Calculated properties

We ran HSE06, on the structure from r2SCAN+rVV10, of the electrons alone, at long wavelengths on monoclinic KSc5Se8 (C2/m) and found that its HSE06-calculated refractive-index anisotropy Δn is 0.248 and its HSE06 refractive index is 2.557.

We ran HSE06, on the structure from r2SCAN, of the electrons alone, at long wavelengths on Ba2Zn7F18 (P-1) and found that its HSE06-calculated refractive-index anisotropy Δn is 0.015 and its HSE06 refractive index is 1.530.

When wolframite-type MgWO4 (P2/c) is calculated with HSE06, on the structure from r2SCAN, of the electrons alone, at long wavelengths, the HSE06-calculated refractive-index anisotropy Δn is 0.187 and the HSE06 refractive index is 1.981. As measured, MgWO4 (P2/c) has a refractive index of 2.167 (at 1064 nm, greatest principal value, prisms).

When monoclinic Sc2Ti2O7 (C2/m) is calculated with HSE06, on the structure from r2SCAN, of the electrons alone, at long wavelengths, the HSE06-calculated refractive-index anisotropy Δn is 0.090 and the HSE06 refractive index is 1.988.

When orthorhombic CaHfO3 (Pnma) is calculated with HSE06, on the structure from r2SCAN, of the electrons alone, at long wavelengths, the HSE06-calculated refractive-index anisotropy Δn is 0.014 and the HSE06 refractive index is 1.965.

When tetragonal HfGeO4 (I4_1/a) is calculated with HSE06, on the structure from r2SCAN, of the electrons alone, at long wavelengths, the HSE06-calculated refractive-index anisotropy Δn is 0.053 and the HSE06 refractive index is 2.030.

We ran HSE06, on the structure from r2SCAN+rVV10, of the electrons alone, at long wavelengths on rock-salt BaO (Fm-3m) and found that its HSE06-calculated refractive-index anisotropy Δn is 0.000 and its HSE06 refractive index is 1.918. When it is measured, the refractive index is 1.98 (rock-salt, at 589 nm).

We ran HSE06, on the structure from r2SCAN, of the electrons alone, at long wavelengths on rhombohedral Ho3ScO6 (R-3) and found that its HSE06-calculated refractive-index anisotropy Δn is 0.021 and its HSE06 refractive index is 1.911.

When monoclinic GeNb2O6 (C2/c) is calculated with HSE06, on the structure from r2SCAN, of the electrons alone, at long wavelengths, the HSE06-calculated refractive-index anisotropy Δn is 0.231 and the HSE06 refractive index is 2.346.

When monoclinic Gd2ZrO5 (C2/c) is calculated with HSE06, on the structure from r2SCAN, of the electrons alone, at long wavelengths, the HSE06-calculated refractive-index anisotropy Δn is 0.064 and the HSE06 refractive index is 2.017.

We ran HSE06, on the structure from r2SCAN+rVV10, of the electrons alone, at long wavelengths on ZnAl4As4Se (R3m) and found that its HSE06-calculated refractive-index anisotropy Δn is 0.009 and its HSE06 refractive index is 2.781.

We ran HSE06, on the structure from r2SCAN, of the electrons alone, at long wavelengths on tetragonal Al2GeS (I-42d) and found that its HSE06-calculated refractive-index anisotropy Δn is 0.081 and its HSE06 refractive index is 2.946.

We ran HSE06, on the structure from r2SCAN, of the electrons alone, at long wavelengths on tetragonal Ba2AuScO4 (P4/mmm) and found that its HSE06-calculated refractive-index anisotropy Δn is 0.096 and its HSE06 refractive index is 2.049.

When triclinic KCrO3F (P1) is calculated with HSE06, on the structure from r2SCAN, of the electrons alone, at long wavelengths, the HSE06-calculated refractive-index anisotropy Δn is 0.077 and the HSE06 refractive index is 1.568. In the lab, KCrO3F (tetragonal, I41/a) shows a refractive index of 1.644 (single crystal, along c).

We ran HSE06, on the structure from r2SCAN, of the electrons alone, at long wavelengths on Ag2Al2SeS3 (C2) and found that its HSE06-calculated refractive-index anisotropy Δn is 0.076 and its HSE06 refractive index is 2.285.

We ran HSE06, on the structure from r2SCAN, of the electrons alone, at long wavelengths on rhombohedral GdBiO3 (R-3) and found that its HSE06-calculated refractive-index anisotropy Δn is 0.072 and its HSE06 refractive index is 2.171.

When LuGaO3 (P63cm) is calculated with HSE06, on the structure from r2SCAN, of the electrons alone, at long wavelengths, the HSE06-calculated refractive-index anisotropy Δn is 0.008 and the HSE06 refractive index is 1.930.

We ran HSE06, on the structure from r2SCAN+rVV10, of the electrons alone, at long wavelengths on As2TeS2 (R-3m) and found that its HSE06-calculated refractive-index anisotropy Δn is 2.276 and its HSE06 refractive index is 5.047.

When rhombohedral AlGeSe (R-3m) is calculated with HSE06, on the structure from r2SCAN, of the electrons alone, at long wavelengths, the HSE06-calculated refractive-index anisotropy Δn is 0.507 and the HSE06 refractive index is 2.665.

When pseudocubic Si3P4 (P-43m) is calculated with HSE06, on the structure from r2SCAN, of the electrons alone, at long wavelengths, the HSE06-calculated refractive-index anisotropy Δn is 0.000 and the HSE06 refractive index is 3.276.

We ran HSE06, on the structure from r2SCAN, of the electrons alone, at long wavelengths on tetragonal Sr4BiAsO (I4mm) and found that its HSE06-calculated refractive-index anisotropy Δn is 0.082 and its HSE06 refractive index is 2.693.

We ran HSE06, on the structure from r2SCAN, of the electrons alone, at long wavelengths on monoclinic GdNbO4 (C2/c) and found that its HSE06-calculated refractive-index anisotropy Δn is 0.103 and its HSE06 refractive index is 2.076.

We ran HSE06, on the structure from r2SCAN, of the electrons alone, at long wavelengths on monoclinic Pb3CdNb2O9 (Cm) and found that its HSE06-calculated refractive-index anisotropy Δn is 0.111 and its HSE06 refractive index is 2.274.

When orthorhombic Ti3GeO8 (C222) is calculated with HSE06, on the structure from r2SCAN+rVV10, of the electrons alone, at long wavelengths, the HSE06-calculated refractive-index anisotropy Δn is 0.015 and the HSE06 refractive index is 2.203.

We ran HSE06, on the structure from r2SCAN, of the electrons alone, at long wavelengths on monoclinic Gd2O3 (C2/m) and found that its HSE06-calculated refractive-index anisotropy Δn is 0.039 and its HSE06 refractive index is 2.013. Experimentally, it has a refractive index of 2.04 (B-type, at 589 nm, only one index listed).

When triclinic Hf3SnO8 (P-1) is calculated with HSE06, on the structure from r2SCAN, of the electrons alone, at long wavelengths, the HSE06-calculated refractive-index anisotropy Δn is 0.077 and the HSE06 refractive index is 2.057.

When trigonal PbAs2O6 (P-31m) is calculated with HSE06, on the structure from r2SCAN, of the electrons alone, at long wavelengths, the HSE06-calculated refractive-index anisotropy Δn is 0.010 and the HSE06 refractive index is 1.980. When it is measured, the refractive index is 2.2 (average index).

We ran HSE06, on the structure from r2SCAN+rVV10, of the electrons alone, at long wavelengths on BaPd2S3 (P21/m) and found that its HSE06-calculated refractive-index anisotropy Δn is 0.638 and its HSE06 refractive index is 2.752.

When Ca4HfN4 (P-1) is calculated with HSE06, on the structure from r2SCAN, of the electrons alone, at long wavelengths, the HSE06-calculated refractive-index anisotropy Δn is 0.040 and the HSE06 refractive index is 2.244.

When SiAsS (P-1) is calculated with HSE06, on the structure from r2SCAN+rVV10, of the electrons alone, at long wavelengths, the HSE06-calculated refractive-index anisotropy Δn is 0.580 and the HSE06 refractive index is 2.541.

When trigonal Pd3P2S8 (P-3m1) is calculated with HSE06, on the structure from r2SCAN+rVV10, of the electrons alone, at long wavelengths, the HSE06-calculated refractive-index anisotropy Δn is 0.088 and the HSE06 refractive index is 2.404.

We ran HSE06, on the structure from r2SCAN, of the electrons alone, at long wavelengths on orthorhombic Sr5W3O14 (Aea2) and found that its HSE06-calculated refractive-index anisotropy Δn is 0.015 and its HSE06 refractive index is 1.971.